First-principles data

| Crystal | Space group | expt. | Method | Mean atomic volume [Å3/atom] |
|---|---|---|---|---|
| Pt4Ni5V3 | No. 119 | - | r²SCAN | 12.7 |
| NaScSe2 | Fd-3m | - | r²SCAN | 22.7 |
| FeO | P42/m | FeO (R-3m): volume = 10.05 Å³/atom (10 K, diffraction) | r2SCAN+U | 11.4 |
| InAgS2 | No. 166 | volume = 19.76 Å³/atom (diffraction) | GGA-PBE | 20.4 |
| Ru3Ni2Hf3B2 | No. 10 | - | r²SCAN | 13.3 |
| Al3Cu5Sc2Li5 | No. 156 | - | GGA-PBE | 15.4 |
| Ti2PBr2 | R-3m | - | r2SCAN+D3 | 20.5 |
| PaCeBa2O6 | No. 12 | - | r²SCAN | 17.6 |
| ZrTe5 | Cmcm | - | r2SCAN+D4 | 34.4 |
| ZrK2Se3 | No. 12 | - | GGA-PBE | 29.4 |
| Pt2RhTi3Ge3 | No. 44 | - | r²SCAN | 17.4 |
| TaAuF8 | No. 2 | - | r2SCAN+rVV10 | 13.6 |
| Li5CsS3 | No. 63 | - | r²SCAN | 18.4 |
| TiNiCsOF5 | No. 74 | - | r2SCAN+U | 15.3 |
| CuSeS | No. 198 | - | vdW-DF3-opt2 | 17.6 |
| FeMn3O4 | No. 23 | - | r2SCAN+U | 13.0 |
| Ba2PtH6 | I4/mmm | - | HSE06 | 14.9 |
| HfVAl | Cmcm | - | GGA-PBE | 17.1 |
| Ge2AsNCl2 | Pc | - | rev-vdW-DF2 | 24.0 |
| CuTaF6 | I4/m | - | r²SCAN | 16.1 |
| CoO | No. 136 | CoO (Fm-3m): volume = 9.71 Å³/atom (diffraction) | r2SCAN+U+rVV10 | 12.4 |
| Cr2CsF6 | No. 12 | - | r2SCAN+U | 16.1 |
| MnO(OH) | P21 | MnO(OH) (Pnma): volume = 8.72 Å³/atom (diffraction) | r²SCAN | 8.3 |
| FeMnZnF6 | No. 12 | - | GGA-PBE | 12.7 |
| PI5 | P63/mmc | - | HSE06+D3 | 36.4 |
| beta-Mg3As2 | No. 164 | Mg3As2 (Pn-3m): volume = 22.70 Å³/atom (diffraction) | r2SCAN+rVV10 | 21.0 |
| Cd2GeS4 | No. 82 | - | HSEsol | 23.1 |
| Ni2NbO3F3 | Pmn21 | - | r2SCAN+U | 11.4 |
| PdRuMn2 | No. 225 | - | r²SCAN | 14.2 |
| VNbN2 | No. 187 | - | r²SCAN | 9.7 |
| Sc2Zr13Al5 | I4/mmm | - | r²SCAN | 21.0 |
| Cs2LiCrC6N6 | No. 225 | Cs2LiCrC6N6 (P21/c): volume = 19.45 Å³/atom (diffraction) | r²SCAN | 19.5 |